Computed values

formula, symmetry, case, theory, remark, result, experiment
MgCd₂Zn₂Te₅, R3m, -, PBE+D3(BJ), -, formation energy -0.53 eV/atom, -
Ga₃Al₃AsP₅, P1, -, PET-OMat-S (machine-learned potential), -, shear modulus (VRH average) 46.87 GPa; E_VRH 116.6 GPa; Poisson's ratio (Voigt–Reuss–Hill average) 0.243; estimated Vickers hardness (empirical correlation) 7.078 GPa; longitudinal sound velocity vl (polycrystalline) 6.397 km s⁻¹; polycrystalline transverse sound velocity 3.726 km s⁻¹, -
ordered Si₀.₅Ge₀.₅, R3m, (0001) in-plane biaxial strain of +1.6%, GFN1-xTB (tight binding), -, energy difference ΔE with respect to the unstrained lattice 5.517 meV per atom; average in-plane stress (tensile positive) 2.329 GPa, -
ScGa₂AlO₆, Cm, "+1.5% equibiaxial strain in (100), other strain components zero", DFT (PBE), -, energy difference ΔE with respect to the unstrained lattice 2.703 meV per atom; average in-plane stress (tensile positive) 2.032 GPa, -
Hf₃ZrSe₅Te₃, Pm, (001) in-plane biaxial strain of -1.5%, PBE+D3(BJ), -, maximum first-shell bond length around hafnium 2.879 Å; lattice strain Δd/d0 of the (001) planes 0.768 %, -
In₂AlAsSb₂, Imm2, P = 4.5 GPa, DFT (PBE), -, V/N 29.2 Å3/atom, -
In₂O₃, Fdd2, -, PET-OMat-S (machine-learned potential), -, bulk modulus 122 GPa, "In2O3 (Ia-3): bulk modulus 184 GPa (powder, synchrotron XRD in diamond anvil cell at room temperature)"
rutile SnO2, P42/mnm, -, PBE+SOC, -, calculated Eg (direct) 0.691 eV, "optical gap 3.63 eV (powder, diffuse reflectance)"
cubic perovskite PbSnO₃, Pm-3m, -, CHGNet 0.3.0 (machine-learned potential), -, longitudinal sound velocity vl (polycrystalline) 4.881 km s⁻¹; polycrystalline transverse sound velocity 2.507 km s⁻¹; θD from the mean sound velocity 346.4 K, -
Nb2W2S7Se, Pm, -3.6% uniaxial strain along [100], PBE+D3(BJ), doubtful, N(E) within ~0.4 eV of EF 0.451 states/eV per atom, -
ordered CdS₀.₂₅Se₀.₇₅, P3m1, -, PBE0@PBE, -, calculated E_gap 2.18 eV, -
Ba2FeNbO6, P4/mmm, P4/mmm order with 33% unlike pairs, LDA+U, not the ground state, N(E) within ~0.4 eV of EF 0.054 states/eV per atom; electron spin polarization in an energy window around EF 13.90 %; largest local magnetic moment (spin contribution) 4.135 μB, -